Calculated properties

compound, symmetry, system, theory, remark, average volume per atom [A^3/atom], measured
KAgO, "I4/mmm, no. 139", -, SevenNet-0 (machine-learned potential), -, 23.2, volume 22.40 Å³/atom (diffraction)
In₄Se₃S, "P3m1, no. 156", -, r²SCAN+D4, -, 29.0, -
Mo, Fm-3m, -, DFT (PBEsol), -, 15.5, Mo (Im-3m): volume 15.57 Å³/atom (diffraction)
In₆As₅N, "P31m, no. 157", -1.2% biaxial strain parallel to (0001), DFT (PBEsol), -, 25.1, -
Hf₂TiSnS₈, "Cm, no. 8", -, PBE+D3(BJ), -, 21.1, -
SrCaCr₂Bi₄, "P4mm, no. 99", -, SevenNet-0 (machine-learned potential), not the ground state, 29.2, -
YScTa₂O₈, "P2, no. 3", -0.8% biaxial strain parallel to (001), AM05, -, 11.9, -
Cu₃Ag₃Sn₂, "P4mm, no. 99", -4.5% biaxial strain parallel to (001), DFT (PBE), -, 17.2, -
CuFeH₄, "Cmmm, no. 65", -, DFT (PBE), -, 7.2, -
In3MnNi2O9, Cmcm, -, PBE+U, -, 12.0, -
K₂TeOF₄, "Cmcm, no. 63", P = 4.5 GPa, r2SCAN meta-GGA, -, 15.3, K2TeOF4 (Cmcm) at ambient pressure: volume 17.95 Å³/atom (diffraction)
NbCu, "P-6m2, no. 187", -, DFT (PBEsol), -, 14.8, -
rutile MnF₂, -, +1.2% biaxial strain parallel to (001), PW91, not the ground state, 13.4, unstrained MnF2 (P42/mnm): volume 13.11 Å³/atom (diffraction)
Cs3CuF5, P4/mbm, -, r2SCAN meta-GGA, -, 22.4, -
ScAlN₂, "P4/mmm, no. 123", +1.5% biaxial strain parallel to (100), PET-MAD-S 1.6+D3(BJ) (machine-learned potential), -, 10.1, -
Sc₃SnB, "Pm-3m, no. 221", P = 6 GPa, DFT-LDA, -, 17.8, Sc3SnB (Pm-3m) at ambient pressure: volume 19.10 Å³/atom (diffraction)